- orthorhombic Ca2HgO3 in Immm: r2SCAN+D3(BJ) lowest optical phonon frequency at Γ (imaginary shown as negative) 76.81 cm⁻¹, average ε∞ 5.242, orientationally averaged refractive index in the long-wavelength limit 2.290
- trigonal HfS2O6 in P-3m1: DD-RSH-CAM photon energy at which the absorption coefficient reaches 10 μm⁻¹ 7.979 eV, optical reflectivity at a wavelength of 589 nm 6.701 %, n at 589 nm 1.699, imaginary part of the refractive index at 589 nm 0.000, n at 193 nm 1.933, imaginary part of the refractive index at 193 nm 0.000
- C8H10N2O6 in P1, -2.4% uniaxial strain along [100]: mBJ calculated Eg 4.02 eV
- cubic Ni2AuIn in F-43m: MACE-MPA-0 (machine-learned potential) E_form 0.03 eV per atom
- triclinic C2H5NO2 in P1, external pressure of 4 GPa: PBEsol+D3(BJ) (remark: doubtful: it includes the strain energy of another functional's geometry) enthalpy relative to the P31 phase -2.02 meV/atom
- orthorhombic Fe5Pt4Pd in Pmmm, external pressure of 4 GPa: r2SCAN net magnetic moment μ 1.79 μB per atom
- monoclinic Mg2Cu4SiGeS6Se2 in Cm, external pressure of 10 GPa: r2SCAN longest Mg–neighbour distance in the first coordination sphere 2.487 Å, ΔV/V -9.958 %
- orthorhombic Ca2HfS4 in Pbam, in the Sr2HfS4 lattice: r2SCAN directionally averaged hole effective mass (harmonic mean) 0.739 m_e
- Hf3ZrS8 in R-3m: vdW-DF-cx calculated Eg 0.93 eV
- orthorhombic Pt2NiZn in Pmmm, ferromagnetic (001) planes stacked antiferromagnetically: r2SCAN net magnetic moment μ 0.00 μB per atom
- orthorhombic AgCd2GaS4 in Pmn21, -2.4% strain applied along the [001] axis: r2SCAN unit-cell parameter a 8.239 Å, cell length b 6.986 Å, lattice parameter c 6.475 Å, theoretical density 4.729 g/cm³, average nearest-neighbor distance 2.374 Å, distance from silver to the closest atom in its first coordination shell 2.554 Å [expt.: AgCd2GaS4 (Pmn21): a = 8.139, b = 6.939, c = 6.601 Å (on the paper's own axes); unstrained AgCd2GaS4 (orthorhombic, Pmn21): density = 4.7557 g/cm³ (X-ray density)]
- trigonal Ba3SrZn3Cl14 in P31m: HSE12s calculated min. direct gap 5.689 eV